PET-OMat-S+D3(BJ) (machine-learned potential) run on Ga2In2P3Sb (Cmm2, orthorhombic), ordered variant in Ima2 finished: bulk modulus B = 63 GPa
MACE-MPA-0+D3(BJ) (machine-learned potential) run on Al4As2NP (I-4, tetragonal) finished: bulk modulus B = 109 GPa
SevenNet-l3i5 (machine-learned potential) run on MnNi2O4 (Fd-3m, cubic) (remark: not the ground state) finished: bulk modulus B = 149 GPa
PET-OMat-S (machine-learned potential) run on AlAs3Ga3Sb (P3m1, trigonal) finished: bulk modulus B = 53 GPa
MACE-MPA-0+D3(BJ) (machine-learned potential) run on W3MoTe8 (Pmm2) finished: bulk modulus B = 45 GPa
MACE-MPA-0 (machine-learned potential) run on As5Ga6P (P3m1, trigonal) finished: bulk modulus B = 70 GPa
PET-OMat-S (machine-learned potential) run on In2Al2GaP5 (C2) finished: bulk modulus B = 72 GPa
MACE-MPA-0 (machine-learned potential) run on Al9MoTaTi (Fmm2, orthorhombic) finished: bulk modulus B = 148 GPa
GGA-PBE run on MnPtSi (F-43m, cubic) finished: bulk modulus B = 139 GPa
GGA-PBE run on L12 Pt3Fe (Pm-3m) (remark: not the ground state) finished: bulk modulus B = 226 GPa
r²SCAN run on fcc Pd finished: bulk modulus B = 186 GPa; vs experiment: bulk modulus = 184 GPa (fcc)
r²SCAN run on C40 CrSi2 finished: bulk modulus B = 220 GPa; vs experiment: bulk modulus = 172 GPa (single crystal)
GFN1-xTB (tight binding) run on AlGa3N4 (Pm-3m, cubic) finished: bulk modulus B = 115 GPa
PET-MAD-S 1.6 (machine-learned potential) run on AlBi3In2 (P3m1, trigonal) finished: bulk modulus B = 38 GPa
rigid-ion Morse (force field) run on Ge2O8SiSn (Cmm2, orthorhombic) finished: bulk modulus B = 270 GPa
SevenNet-0 (machine-learned potential) run on zincblende ClCu finished: bulk modulus B = 61 GPa; vs experiment: bulk modulus = 38.1 GPa (powder, high-pressure neutron diffraction)